compound & space group & system & theory & remark & result & experimental value \\
\hline
MoSe2 & - & sheet, +2% uniaxial strain in its plane, at right angles to a shortest lattice vector & GFN1-xTB (tight binding) & - & lowest optical phonon at the zone centre (negative if imaginary) 136.7 cm⁻¹ & - \\
BiSbS3 & - & sheet, on the lattice of BiSbSe3 & r2SCAN+SOC & doubtful & electron affinity 5.74 eV & - \\
La$_6$ZnSnC$_2$ & P4/mmm & - & PBE+D3 & - & volume 27.9 Å³/atom & - \\
Ni$_3$Fe & I4/mmm & - & r2SCAN & - & calculated band gap 0.00 eV & - \\
CrNbS$_4$ & - & 2D sheet, same cell size and shape as CrNbSe$_4$ & PBEsol & - & density of states within about 0.2 eV of the Fermi level 0.396 states/eV per atom; spin polarisation near the Fermi level 49.27 %; largest spin moment on one atom 2.539 μB & - \\
Ga5As4Sb & Cm & - & PET-OMat-S (machine-learned potential) & - & bulk modulus 55 GPa & - \\
MgGeN2 & P3m1 & -2.25% biaxial strain in the (0001) plane, other dimensions held & MACE-MPA-0+D3(BJ) (machine-learned potential) & without LO-TO splitting & highest zone-center phonon frequency 837 cm-1 & - \\
Sc$_3$Al$_2$InN$_6$ & P31m & same cell size and shape as Ga$_3$Al$_2$InN$_6$ & r2SCANh & - & calculated band gap 4.12 eV & - \\
ScYGaN3 & C2/c & - & LDA & - & calculated smallest direct gap 0.926 eV & - \\
TaCrN$_2$ & P3m1 & - & MACE-MPA-0 (machine-learned potential) & - & volume 11.0 Å³/atom & - \\
Cr$_2$O$_3$ & R$\bar{3}$c & - & PBE & - & calculated smallest direct gap 1.826 eV & Cr2O3 (corundum, R-3c): smallest direct gap = 3.2 eV (film, 300 K, UV-Vis-IR absorption) \\
L12 Pt$_3$Sn & Pm$\bar{3}$m & P = 8 GPa & r2SCAN & - & volume 15.9 Å³/atom & Pt3Sn (Pm-3m) at ambient pressure: volume = 16.00 Å³/atom (diffraction) \\
CsInCl$_2$ & Cmcm & - & PBEsol & - & mean electron effective mass 0.73 m_e & - \\
ordered AlP$_{0.5}$As$_{0.5}$ & R3m & ε$_{biax}$ = +2% in the (0001) plane, all other strains zero & PBEsol & without LO-TO splitting & highest zone-center phonon frequency 402 cm-1 & - \\
α-Zn3P2 & P42/nmc & -3% uniaxial strain along [110], other dimensions held & MACE-MPA-0+D3(BJ) (machine-learned potential) & - & energy relative to the unstrained cell 5.330 meV/atom; uniaxial stress, positive in tension -3.217 GPa & - \\
Mn$_2$FePd & P4/mmm & - & optB88-vdW & - & density of states at the Fermi level 0.698 states/eV per atom; mean Fermi velocity 2.710 10⁵ m/s; spin polarisation near the Fermi level 60.92 %; largest spin moment on one atom 3.298 μB & - \\